Calculated properties

Compound & Symmetry & Method & Computed band gap [eV] & experiment \\
\hline
rhombohedral Mg$_{3}$SiTe & R$\bar{3}$m & an optimally tuned hybrid with spin-orbit coupling & 1.18 & - \\
orthorhombic NbFe$_{10}$Co$_{16}$Ni$_{8}$Ga$_{13}$ & Pmm2 & r2SCAN & 0.00 & - \\
triclinic Pb$_{6}$La$_{2}$HfSn$_{2}$Te$_{13}$ & P$\bar{1}$ & HSE06 & 1.44 & - \\
ottemannite Sn2S3 & Pnma & HSE06 & 1.24 & band gap 1.1 eV (single crystal, 300 K, indirect, XPS and IPES) \\
tetragonal In$_{3}$GaN$_{4}$ & I$\bar{4}$2m & HSE06+D3 & 1.07 & - \\
trigonal Ge$_{17}$Se$_{2}$ & P$\bar{3}$m1 & r2SCAN+rVV10 & 0.33 & - \\
orthorhombic ZnBe$_{2}$SeS$_{2}$ & Cmc2$_{1}$ & HSE06 & 4.10 & - \\
CuPt-type InGaP$_{2}$ & - & r2SCAN & 1.09 & band gap 1.85 eV (CuPt-ordered, 298 K, ordered alloy, smallest gap observed) \\
orthorhombic CaC$_{2}$O$_{4}$ & Pmna & HSE06 & 4.93 & - \\
triclinic Mg$_{2}$Hg$_{8}$SeS$_{9}$ & P1 & DD-RSH-CAM with spin-orbit coupling & 2.27 & - \\
orthorhombic InGaS$_{2}$ & Pmn2$_{1}$ & DD-r2SCANH with spin-orbit coupling & 3.07 & - \\
orthorhombic SiC & Pnnm & DD-r2SCANH & 3.61 & SiC (4H polytype, P63mc): band gap 3.26 eV \\
tetragonal LiCuMgSiS$_{4}$ & I$\bar{4}$ & r2SCAN & 2.77 & - \\
orthorhombic GaSi$_{3}$C$_{3}$N & Pmm2 & G0W0 with spin-orbit coupling & 2.63 & - \\
monoclinic NaLiRh$_{5}$CuAu$_{4}$In$_{20}$ & Cm & r2SCAN & 0.00 & - \\
monoclinic Mo$_{2}$Re$_{3}$O$_{2}$N$_{8}$H$_{5}$ & Cm & HSE06 & 0.95 & - \\